DFT results

NbMoN [P4/nmm], -1% biaxial strain in the (001) plane by HSE06 -> volume 12.0 Å³/atom
FeMn3B2 [Fmm2], +1% biaxial strain in the (001) plane by HSE12s -> volume 8.5 Å³/atom
triclinic RbAuSeSO₈ [P1] by r2SCAN+D4 -> hole mass (harmonic mean over directions) 2.738 m_e
trigonal HfZrSe₃Te [P3m1] by rVV10 -> lowest optical phonon at the zone centre (negative if imaginary) 22.20 cm⁻¹
CoNiAgAl [Pmm2] by PBEsol (remark: without LO-TO splitting) -> highest zone-center phonon frequency 318 cm-1
MgInAlTe4 [I-4], -2% uniaxial strain along [100] by r2SCAN -> volume 34.1 Å³/atom
triclinic Sb₂SnSe₅ [P1] by SevenNet-l3i5+D3(BJ) (machine-learned potential) (remark: without LO-TO splitting) -> highest zone-center phonon frequency 230 cm-1
tetragonal AuInSb [P4/nmm] by rSCAN -> formation energy -0.08 eV/atom
tetragonal CaRuSn [P4/nmm] by PBEsol -> formation energy -0.40 eV/atom
NiAs-type PtSn [P63/mmc], +0.75% biaxial strain in the (0001) plane by PBEsol -> volume 20.2 Å³/atom; vs expt.: unstrained PtSn (P63/mmc): volume = 19.81 Å³/atom (diffraction)
monoclinic In₃AlS₆ [Cm] by rVV10 -> volume 23.3 Å³/atom
cubic TiNbAl₂ [Fm-3m] by PET-OMAD-S (machine-learned potential) -> volume 16.1 Å³/atom
hexagonal NaBC [P-6m2] by LDA -> mean electron effective mass 0.33 m_e
cubic Be₃ZnTe₄ [P-43m] by r2SCAN+D3(BJ)-ATM -> mean electronic relative permittivity 7.141, long-wavelength refractive index (mean over directions) 2.672, birefringence (extraordinary less ordinary index) 0.000
orthorhombic Ca₃Ag₂Zn [Cmmm] by LAK (remark: doubtful: it includes the strain energy of another functional's geometry) -> formation energy -0.19 eV/atom
CsRb3Se2 [P-4m2] by PBEsol -> hole mass (harmonic mean over directions) 1.988 m_e, shear modulus (Hill average) 6.35 GPa, Young's modulus (Hill average) 16.68 GPa, elastic constant C11 23.17 GPa, elastic constant C12 12.12 GPa
tetragonal Ca₅OSe₄ [I-4m2], on the lattice of Cd5OSe4 by HSE06 (remark: without LO-TO splitting) -> highest zone-center phonon frequency 527 cm-1
tetragonal AgCuTl₂S₄ [I-42m], +3.6% biaxial strain in the (001) plane by PET-MAD-S 1.6 (machine-learned potential) (remark: without LO-TO splitting) -> highest zone-center phonon frequency 284 cm-1
trigonal In₄GaAlN₆ [P3m1] by MN15 -> calculated smallest direct gap 2.814 eV
cubic PdTl₂Cl₆ [Fm-3m] by r2SCAN -> density 5.111 g/cm³, mean distance to the nearest neighbour 2.582 Å, lattice constant a 9.817 Å, mean distance from the Cl site to its first shell of neighbours 2.328 Å
Rb2PbZn2S4 [C2/m] by r2SCAN -> volume 26.3 Å³/atom
orthorhombic In₃Ga₃NAs₅ [Pmm2] by r2SCAN -> formation energy -0.27 eV/atom
orthorhombic Ca₂CdO₃ [Immm] by MACE-MPA-0 (machine-learned potential) -> formation energy -2.47 eV/atom
tetragonal Ta₂Ti₂GeSi [P4mm], on the lattice of Zr2Ti2GeSi by PBEsol (remark: without LO-TO splitting) -> highest zone-center phonon frequency 362 cm-1
MnInAl [P42/mmc] by PBEsol (remark: not the ground state) -> lowest optical phonon at the zone centre (negative if imaginary) 71.33 cm⁻¹
tetragonal CaHgZn₂Te₄ [I-4] by r2SCAN -> calculated band gap 1.10 eV
rhombohedral La₂PtTe [R-3m] by HSE06 -> bulk modulus 61 GPa
Sn9Si [I-4] by optB86b-vdW -> volume 34.0 Å³/atom
monoclinic Hg₃In₃As₂PSe₃ [Cm], +1.5% biaxial strain in the (010) plane by r2SCAN (remark: without LO-TO splitting) -> highest zone-center phonon frequency 309 cm-1
orthorhombic Cs₂TiSe₃ [Cmcm] by PBEsol -> formation energy -1.29 eV/atom
rhombohedral CaVSb₂ [R3m] by PBEsol (remark: doubtful: it relaxed to a cell whose proportions differ from the given one's by over 8%) -> longitudinal speed of sound in a polycrystal 3.730 km/s, transverse speed of sound in a polycrystal 1.623 km/s, elastic Debye temperature 186.8 K
cubic MgRuIrGe [F-43m] by PBEsol -> elastic constant C44 92.35 GPa, Drude plasma energy (mean over directions) 6.168 eV, resistivity times mean free path, ρλ (mean over directions) 11.12 10⁻¹⁶ Ω m², Poisson's ratio (Hill average) 0.300, longitudinal speed of sound in a polycrystal 5.351 km/s, transverse speed of sound in a polycrystal 2.860 km/s